Computed values

When SrMoF6 in P312, trigonal is calculated with DFT-PBEsol, the volume is 16.9 Å3/atom. We ran DFT-HSE06 on Ag3VS2Te2 in Cmm2, orthorhombic and found that its theoretical min. direct gap is 1.541 eV. When PtCu2Al4 in Cmmm, orthorhombic is calculated with DFT (LDA), the volume is 14.1 Å3/atom. When HfRuIrTl in F-43m is calculated with DFT-PBEsol, the near-Fermi-level density of states (DOS, window half-width ≈ 0.2 eV) is 0.161 states/eV per atom and the Fermi-surface average of v_F is 4.026 10⁵ m/s. When ordered PbS0.2Se0.6Te0.2 in R3m, rhombohedral is calculated with r²SCAN+SOC (remark: doubtful: the gap is so narrow that the bands may be crossed or inverted), the theoretical min. direct gap is 0.137 eV. We ran SevenNet-0 (machine-learned potential) on La7Al in Fm-3m, cubic and found that its ΔH_f is -0.05 eV atom⁻¹. We ran DFT-r2SCAN on Pt4Pd3Au5 in Cm and found that its volume is 16.0 Å3/atom. When Ag4Al3 in Immm, orthorhombic (+1% (001) biaxial strain) is calculated with DFT-HSE06, the near-Fermi-level density of states (DOS, window half-width ≈ 0.2 eV) is 0.239 states/eV per atom, the E(ε) − E(0) is 1.266 meV/atom and the average in-plane stress (σ_xx + σ_yy)/2 (tensile > 0) is 1.123 GPa. When CdO in Fm-3m, cubic ([001] axis strained uniaxially by -0.8%) is calculated with DFT-HSE06, the volume is 13.0 Å3/atom. In experiments on unstrained CdO (Fm-3m), the volume is 12.95 Å³/atom (diffraction). We ran DFT-HSE06 on HfSiO4 in I4_1/amd, tetragonal (+2% (110) biaxial strain) and found that its theoretical band-gap energy is 7.04 eV. Measurements on unstrained HfSiO4 (amorphous) find a band gap of 6.0 eV. We ran SCAN on β-GaN (-2.4% (001) biaxial strain, out-of-plane dimension fixed) and found that its theoretical band-gap energy is 2.53 eV. When unstrained GaN (zincblende, F-43m) is measured, the band gap is 3.28 eV. When HfTaW2C4 in Cmmm, orthorhombic is calculated with SevenNet-l3i5 (machine-learned potential), the volume is 11.2 Å3/atom. When RbNa2H3 in Immm, orthorhombic ([001] axis strained uniaxially by +1.5%) is calculated with PET-MAD-S 1.6 (machine-learned potential), the lowest optical phonon frequency at Γ (imaginary shown as negative) is 79.62 cm^-1. We ran DFT-PBEsol on MoSi in Pm-3m (remark: without LO-TO splitting) and found that its maximum zone-center phonon frequency (no LO-TO splitting) is 289 cm^-1. We ran DFT-r2SCAN on Sc3S4 in I4/mmm, tetragonal (+0.8% (100) biaxial strain) and found that its electron-phonon coupling constant λ is 0.267 and its electronic mean free path ℓ at 300 K is 8.682 nm. When Nb2VB4 in Immm, orthorhombic is calculated with PET-OMAD-S (machine-learned potential), the G_H is 186.8 GPa, the Young's modulus (Voigt–Reuss–Hill average) is 447.3 GPa, the Poisson's ratio ν_H in the Hill approximation is 0.197, the isotropic aggregate V_P is 8.531 km/s, the aggregate shear-wave velocity V_S is 5.239 km/s and the Debye temperature from elastic constants is 805.6 K. When BaTiTa2O8 in C2/m, monoclinic is calculated with DFT-PBEsol, the bulk modulus K is 44 GPa. When Sc2InGaO6 in P-3m1 is calculated with DFT-HSE06, the a-axis lattice constant is 3.370 Å, the unit-cell edge length c is 12.42 Å, the mass density is 5.038 g/cm^3, the mean distance to the closest neighbouring atom is 2.066 Å, the minimum first-shell distance around O is 1.946 Å and the maximum first-shell bond length around oxygen is 2.211 Å. When GaB4N3P2 in Imm2, orthorhombic is calculated with GFN1-xTB (tight binding), the electron band mass is 0.63 m₀. When Ga5Al2P3Sb4 in R3m (-1.5% biaxial strain in the (0001) plane) is calculated with PET-OMAD-S (machine-learned potential), the E(ε) − E(0) is 4.387 meV/atom and the average in-plane stress (σ_xx + σ_yy)/2 (tensile > 0) is -1.895 GPa. When La10PN in P2/m is calculated with DFT-r2SCAN, the volume is 34.5 Å3/atom. When SrOs2O6 in P-31m, trigonal is calculated with SevenNet-l3i5 (machine-learned potential) (remark: without LO-TO splitting), the maximum zone-center phonon frequency (no LO-TO splitting) is 630 cm^-1. When Ni2ZrGe2 in I4/mmm, tetragonal is calculated with DFT-PBEsol, the volume is 14.4 Å3/atom. We ran Stillinger-Weber (force field) on Zn8Se5Te3 in P3m1 and found that its lowest optical phonon frequency at Γ (imaginary shown as negative) is 24.19 cm^-1.